DFT results

compound; symmetry; system; measured; functional; atomic volume [Å³ per atom]
V5B2Si; I4/mcm; -2% biaxial strain in the (001) plane; unstrained V5B2Si (I4/mcm): volume = 11.38 Å³/atom (diffraction); AM05; 10.6